First-principles data

| crystal | space group | theory | result | experiment |
|---|---|---|---|---|
| CaSe (calcium monoselenide) | P63/mmc | r²SCAN | net magnetization 0.0 μB per atom | - |
| NaAu(IO3)4 | P1 | PBE | V/N 17 Å^3/atom | volume = 15.52 Å³/atom (293 K, diffraction) |